DFT results

## C<sub>13</sub>H<sub>17</sub>ClN<sub>4</sub>O [No. 2]
r2SCAN+rVV10 results
average volume per atom: 9.6 Å3/atom

## AlZnTi<sub>2</sub> [No. 123]
DFT (r2SCAN) results
average volume per atom: 15.8 Å3/atom

## Pu<sub>2</sub>CsCl<sub>7</sub> [No. 65]
r2SCAN+U results
average volume per atom: 33.6 Å3/atom

## CrNi6Ir [I4/mmm]
DFT (r2SCAN) results
average volume per atom: 11.3 Å3/atom

## Zn<sub>3</sub>Ca [No. 166]
DFT (r2SCAN) results
average volume per atom: 18.3 Å3/atom

## Zr<sub>2</sub>AmF<sub>12</sub> [No. 12]
DFT (r2SCAN) results
average volume per atom: 13.1 Å3/atom

## Zr4MnNiP2 [Pm]
DFT (r2SCAN) results
average volume per atom: 17.2 Å3/atom

## Pt<sub>6</sub>Ba<sub>2</sub>AsP [No. 166]
DFT (r2SCAN) results
average volume per atom: 21.0 Å3/atom

## GaZnFe<sub>4</sub>C<sub>2</sub> [No. 187]
DFT (r2SCAN) results
average volume per atom: 10.5 Å3/atom

## Au13Zn3 [P4mm]
DFT (r2SCAN) results
average volume per atom: 16.9 Å3/atom

## Y2Ni3PtP4 [P-4m2]
DFT (r2SCAN) results
average volume per atom: 14.9 Å3/atom

## Ag2Sc2GeO6 [C2/m]
DFT (r2SCAN) results
average volume per atom: 14.0 Å3/atom

## PmSCl [No. 14]
r2SCAN+rVV10 results
average volume per atom: 26.3 Å3/atom

## Cu8AgAl4 [Pmm2]
DFT (r2SCAN) results
average volume per atom: 13.2 Å3/atom

## OsI2Cl8 [C2/m]
r2SCAN+rVV10 results
average volume per atom: 29.4 Å3/atom

## cubic Laves phase Pt<sub>2</sub>Tm
DFT (r2SCAN) results
average volume per atom: 18.2 Å3/atom
measured: volume = 17.97 Å³/atom (diffraction)